Computed values

formula	space group	case	experiment	functional	result
MgCr2O4	I41/amd	Zn substituting for Mg, 1 in 4	MgCr2O4 (Fd-3m): band gap 3.1 eV (nanostructure)	r²SCAN	calculated widest gap near the Fermi level 2.378 eV; calculated gap between filled and empty levels 2.378 eV
gallium phosphide(110) slab	-	5.8 Å thin film	electron affinity 3.74 eV ((110) face, photoemission ionisation energy less the band gap)	revPBE	electron affinity 4.8 eV
SiGe5N8	Pm	-	-	r²SCAN	energy of mixing from Si3N4 and Ge3N4 in the P63/m structure 10.13 meV/atom
ZrGeTe(100) slab	P4/nmm	3.9 Å thin film	-	GGA-PBEsol	work function 4.5 eV
WGeSi	I4mm	-	-	GGA-PBEsol	energy of formation -0.2 eV per atom
Ge6STe5	P1	Ga replacing Ge (GaGe) (site 4 of 6), substituted fraction x = 1/12	-	LDA	substitution energy -0.2 eV
BaCaMoWO8	I-4	-	-	GGA-PBEsol	density 5.535 g/cm³; mean distance to the nearest neighbour 1.913 Å; lattice constant a 5.436 Å; lattice constant c 11.88 Å; mean distance from W to its 4 nearest neighbours 1.789 Å; mean distance from Mo to its 4 nearest neighbours 1.773 Å
MnCoPtNi(110) slab	Pmm2	6.4 Å thin film	-	GGA-PBEsol	surface energy 2.1 J/m²
W5Mo2(001) slab	C2/m	5.3 Å thin film	-	GGA-PBE	density of states within about 0.2 eV of the Fermi level 1.149 states/eV per atom
In2GaAlS6	Cm	-	-	GGA-PBEsol	mean distance from In to its 5 nearest neighbours 2.586 Å
YSc2N3	P2/m	-	-	PET-MAD-S 1.6 (machine-learned potential)	bulk modulus 171 GPa
Ge5HfN8	I-4	Ga replacing Ge (GaGe) (site 2 of 2), substituted fraction x = 1/10	-	GGA-PBEsol	lattice constant a 6.964 Å; lattice constant c 6.942 Å; mean distance from the doped site to its 4 nearest neighbours 1.957 Å; change in volume per atom 0.724 %